According to PBEsol, a La substitutional on Sr in SrSe (I4/mmm, No. 139) (under +3% of biaxial strain in the (001) plane, 1 in 16) has an a-axis length of 4.512 Å, a c of 6.133 Å, an average distance from the dopant site to its 6 nearest neighbors of 3.068 Å and a relative change in volume per atom of -0.377 %.

According to PBEsol, a Ga substitutional on Pb (8-fold site) in Ni$_3$Pb$_2$Se$_2$ shandite (25% Ga) has an a-axis length of 5.398 Å, a c of 14.51 Å, an average distance from the dopant site to its 8 nearest neighbors of 2.809 Å and a relative change in volume per atom of -4.324 %.

At the PBE level, Sn$_3$Ge$_6$Si (Cm, No. 8) shows an a-axis length of 7.362 Å, a unit-cell parameter b of 4.251 Å and a c of 17.49 Å.

According to r2SCAN, LaYH6O6 (P-6) has an a-axis length of 6.414 Å and a c of 3.674 Å.

According to PBE, a C substitutional on N (site 4 of 4) in In$_2$GaAlN$_4$ (Pm, No. 6) (1 in 16) has an a-axis length of 5.493 Å, a unit-cell parameter b of 3.357 Å, a c of 5.864 Å, an average distance from the dopant site to its 4 nearest neighbors of 2.101 Å and a relative change in volume per atom of 0.622 %.

At the PBEsol level, antiferrodistortive SrTiO$_3$ shows an a-axis length of 5.487 Å, a c of 7.809 Å, a mass per unit volume of 5.184 g cm⁻³, a mean nearest-neighbour (NN) spacing of 2.084 Å and an average bond length from Sr to its 12 closest atoms of 2.752 Å. Experiment gives it a = 5.511, c = 7.796 Å (diffraction). Experiment gives SrTiO3 (Pm-3m) a density of 5.13 g/cm³ (synthetic).

According to r²SCAN+D3(BJ), I substituting for Se in trigonal Se (P3221) (1 in 27) has an a-axis length of 4.284 Å, a c of 5.138 Å, an average distance from the dopant site to its 2 nearest neighbors of 2.987 Å and a relative change in volume per atom of 0.997 %.

At the PBE level, Cd substituting for In in Y3In2N5 (R-3m) (1 in 6) shows an a-axis length of 3.460 Å, a c of 40.78 Å, an average distance from the dopant site to its 6 nearest neighbors of 2.478 Å and a relative change in volume per atom of 0.515 %.